When PdSi (Pnma) is measured, the volume is 14.51 Å³/atom (diffraction). According to DFT-PBE, PdSi (P63/mmc) has a volume of 16 Å³/atom.